Formula & Case & Theory & Remark & Highest optical phonon frequency at Γ [cm⁻¹] & experiment \\
\hline
layered hexagonal aluminium nitride & uniaxial [0001] strain of +1.2% & GGA-PBE & without LO-TO splitting & 685 & AlN (F-43m): highest zone-centre phonon 646 cm⁻¹ (film, infrared spectroscopic ellipsometry) \\